Simulation summary

DFT (PBEsol) predicts that zinc-blende CdTe has an elastic constant C44 of 19.64 GPa, a Poisson's ratio (Hill average) of 0.348, a longitudinal speed of sound in a polycrystal of 3.219 km/s, a transverse speed of sound in a polycrystal of 1.552 km/s and an elastic Debye temperature of 160.0 K. Experimentally, it has a C44 of 20.18 GPa (293 K), a Poisson's ratio of 0.41 (zincblende), a longitudinal speed of sound of 3.4 km/s (zincblende, 300 K), a transverse speed of sound of 1.7 km/s (zincblende, 300 K) and a Debye temperature of 158 K (from elastic constants, from measured elastic constants).
PET-OMAD-S (machine-learned potential) gives hexagonal Hf₄AlC₃ (P6₃/mmc) an elastic constant C44 of 114.7 GPa, a Poisson's ratio (Hill average) of 0.217, a longitudinal speed of sound in a polycrystal of 5.232 km/s, a transverse speed of sound in a polycrystal of 3.144 km/s and an elastic Debye temperature of 426.1 K.
DFT (PBEsol) gives tetragonal NaGaTe₂ (I4/mcm) (lattice fixed to that of InGaTe₂) an elastic constant C44 of 9.99 GPa and a Poisson's ratio (Hill average) of 0.347.
PET-OMat-S (machine-learned potential) gives tetragonal MgMnRu₄Ga₂ (P4/mmm) an elastic constant C44 of 119.2 GPa, a Poisson's ratio (Hill average) of 0.302, a longitudinal speed of sound in a polycrystal of 5.681 km/s, a transverse speed of sound in a polycrystal of 3.023 km/s and an elastic Debye temperature of 418.0 K.
MACE-MPA-0 (machine-learned potential) gives tetragonal WAu₈ (I4/mmm) (remark: doubtful: it relaxed to a cell whose proportions differ from the given one's by over 8%) an elastic constant C44 of 41.47 GPa, a Poisson's ratio (Hill average) of 0.410, a longitudinal speed of sound in a polycrystal of 3.120 km/s, a transverse speed of sound in a polycrystal of 1.217 km/s and an elastic Debye temperature of 157.4 K.
MACE-MPA-0 (machine-learned potential) predicts that Ti4RhCo3 (P4/mmm) has an elastic constant C44 of 49.14 GPa, a Poisson's ratio (Hill average) of 0.409, a longitudinal speed of sound in a polycrystal of 5.385 km/s, a transverse speed of sound in a polycrystal of 2.109 km/s and an elastic Debye temperature of 297.5 K.
PET-OMat-S+D3(BJ) (machine-learned potential) predicts that BCl3 (P63/m) (at 8 GPa) has an elastic constant C44 of 11.16 GPa and a Poisson's ratio (Hill average) of 0.309.
MACE-MPA-0 (machine-learned potential) gives tetragonal La₆Sn₃N₂ (I4/mmm) an elastic constant C44 of 15.84 GPa, a Poisson's ratio (Hill average) of 0.311, a longitudinal speed of sound in a polycrystal of 3.367 km/s, a transverse speed of sound in a polycrystal of 1.763 km/s and an elastic Debye temperature of 189.8 K.
PET-OMat-S (machine-learned potential) predicts that Hf3Zr3CoSb2 (P-62m) has an elastic constant C44 of 72.69 GPa, a Poisson's ratio (Hill average) of 0.281, a longitudinal speed of sound in a polycrystal of 4.459 km/s, a transverse speed of sound in a polycrystal of 2.460 km/s and an elastic Debye temperature of 295.6 K.
MACE-MPA-0 (machine-learned potential) gives tetragonal Ag₈Ga (I4/mmm) an elastic constant C44 of 35.37 GPa, a Poisson's ratio (Hill average) of 0.370, a longitudinal speed of sound in a polycrystal of 3.311 km/s, a transverse speed of sound in a polycrystal of 1.505 km/s and an elastic Debye temperature of 193.3 K.
DFT (PBEsol) predicts that GaAlPSb (P3m1) has an elastic constant C44 of 27.42 GPa, a Poisson's ratio (Hill average) of 0.278, a Vickers hardness (empirical estimate) of 4.899 GPa, a longitudinal speed of sound in a polycrystal of 4.999 km/s, a transverse speed of sound in a polycrystal of 2.771 km/s and an elastic Debye temperature of 316.4 K.
PBEsol+D3 predicts that rhombohedral RbK₄CuBi₂ (R3̄m) has an elastic constant C44 of -1.79 GPa.
PET-OMat-S (machine-learned potential) gives tetragonal NbTa₂Fe₃ (P4/mmm) an elastic constant C44 of 53.87 GPa, a Poisson's ratio (Hill average) of 0.378, a longitudinal speed of sound in a polycrystal of 4.747 km/s, a transverse speed of sound in a polycrystal of 2.103 km/s and an elastic Debye temperature of 290.3 K.
MACE-MPA-0 (machine-learned potential) predicts that hexagonal Ni₆In₂BiSb (P6̄m2) has an elastic constant C44 of 42.90 GPa, a Poisson's ratio (Hill average) of 0.325, a longitudinal speed of sound in a polycrystal of 4.205 km/s, a transverse speed of sound in a polycrystal of 2.143 km/s and an elastic Debye temperature of 281.8 K.
DFT (PBEsol) gives tetragonal CsZn₄N₂As (P4/mmm) an elastic constant C44 of 11.58 GPa, a Poisson's ratio (Hill average) of 0.306, a longitudinal speed of sound in a polycrystal of 3.909 km/s, a transverse speed of sound in a polycrystal of 2.066 km/s and an elastic Debye temperature of 266.7 K.
PET-OMat-S (machine-learned potential) predicts that tetragonal Cu₄AgAl₅ (P4/mmm) has an elastic constant C44 of 19.42 GPa, a Poisson's ratio (Hill average) of 0.393, a longitudinal speed of sound in a polycrystal of 4.855 km/s, a transverse speed of sound in a polycrystal of 2.042 km/s and an elastic Debye temperature of 285.1 K.
MACE-MPA-0+D3(BJ) (machine-learned potential) gives Cd3Zn2Se2Te3 (R3m) an elastic constant C44 of 12.02 GPa, a Poisson's ratio (Hill average) of 0.357, a longitudinal speed of sound in a polycrystal of 3.426 km/s, a transverse speed of sound in a polycrystal of 1.613 km/s and an elastic Debye temperature of 174.1 K.
PET-OMat-S (machine-learned potential) predicts that tetragonal InTaNi₂ (P4/mmm) has an elastic constant C44 of 40.77 GPa, a Poisson's ratio (Hill average) of 0.339, a longitudinal speed of sound in a polycrystal of 4.348 km/s, a transverse speed of sound in a polycrystal of 2.147 km/s and an elastic Debye temperature of 288.3 K.
SevenNet-0 (machine-learned potential) predicts that tetragonal Ni₁₂MgSi₃ (P4/mmm) has an elastic constant C44 of 75.10 GPa, a Poisson's ratio (Hill average) of 0.349, a longitudinal speed of sound in a polycrystal of 5.804 km/s, a transverse speed of sound in a polycrystal of 2.796 km/s and an elastic Debye temperature of 420.2 K.
PET-OMAD-S (machine-learned potential) predicts that Na2AlH5 (P4/mmm) has an elastic constant C44 of 2.66 GPa and a Poisson's ratio (Hill average) of 0.337.
MACE-MPA-0+D3(BJ) (machine-learned potential) gives Mg2SnSiN4 (I-42m) an elastic constant C44 of 99.62 GPa and a Poisson's ratio (Hill average) of 0.284.
DFT (r2SCAN) gives NiZnAs (F-43m) an elastic constant C44 of 32.87 GPa, a Poisson's ratio (Hill average) of 0.381, a longitudinal speed of sound in a polycrystal of 4.562 km/s, a transverse speed of sound in a polycrystal of 2.002 km/s and an elastic Debye temperature of 274.1 K.
DFT (LDA) gives rhombohedral Sc₂FeCo₃ (R3̄m) (remark: doubtful) an elastic constant C44 of 59.50 GPa, a magnetocrystalline anisotropy (positive for an easy axis) of -0.060 meV/atom, a magnetocrystalline anisotropy per volume (positive for an easy axis) of -0.771 MJ/m³, an orbital moment of the most magnetic element of 0.040 μB, a Poisson's ratio (Hill average) of 0.324 and a longitudinal speed of sound in a polycrystal of 6.297 km/s.
DFT (r2SCAN) predicts that hexagonal ordered Ti₂CTe₀.₅Se₀.₅ (P6̄m2) (lattice fixed to that of Zr₄C₂TeSe) has an elastic constant C44 of 36.84 GPa, a Poisson's ratio (Hill average) of 0.140, a longitudinal speed of sound in a polycrystal of 4.767 km/s, a transverse speed of sound in a polycrystal of 3.083 km/s and an elastic Debye temperature of 389.0 K.